Calculated properties

| Crystal | Space group | System | experiment | Theory | Remark | Volume [Å^3/atom] |
|---|---|---|---|---|---|---|
| SnCl2O3S2 | P3121, #152 | - | - | rev-vdW-DF2 | - | 20.0 |
| Pd2AsTe3 | P-3m1, #164 | - | - | PET-OMat-S (machine-learned potential) | - | 24.1 |
| La6GeAs2 | Amm2, #38 | - | - | PBEsol | doubtful: it relaxed to a cell whose proportions differ from the given one's by over 8% | 27.5 |
| Mg2CdHgSe4 | I-42m, #121 | - | - | LDA | - | 26.8 |
| orthorhombic FeSi2 | - | (010) biaxial strain, ε = -2% | unstrained FeSi2 (Cmce): volume 12.54 Å³/atom (diffraction) | CHGNet 0.3.0+D3(BJ) (machine-learned potential) | - | 11.9 |
| Nb2RuIrO8 | Imm2 | +0.5% biaxial strain in the (001) plane | - | MACE-MPA-0 (machine-learned potential) | - | 11.7 |
| Cr2B | I4/mcm, #140 | at 3 GPa | Cr2B (I4/mcm) at ambient pressure: volume 9.67 Å³/atom (diffraction) | r²SCAN | - | 9.1 |
| Cs2UI6 | Fm-3m, #225 | - | - | PET-OMat-S (machine-learned potential) | - | 50.9 |
| Np | P4/nmm, #129 | (001) biaxial strain, ε = +3.6% | unstrained Np (Pnma): volume 19.22 Å³/atom (diffraction) | r2SCAN+SOC | - | 18.8 |
| Ti4Ru3Al | Pmmm, #47 | - | - | r²SCAN | - | 14.8 |
| TiSiC2 | R3m | R3m order with 12% unlike pairs | - | PBEsol | - | 11.6 |
| Pt4CoAl5 | P4/mmm, #123 | - | - | SevenNet-0 (machine-learned potential) | - | 14.1 |
| Ag4Fe2Sn2Se7S | Pm, #6 | - | - | CHGNet 0.3.0 (machine-learned potential) | - | 26.3 |
| Sc6AsP2Sb3 | C2/m, #12 | (010) biaxial strain, ε = -0.5% | - | HSE06 | - | 21.9 |
| Ni2Mo3O8 | P63mc, #186 | - | - | r²SCAN | doubtful: this method may have relaxed the cell to another structure than the given one | 11.2 |
| Ti2TaNbCo12 | P4/mmm, #123 | - | - | SevenNet-0 (machine-learned potential) | - | 11.8 |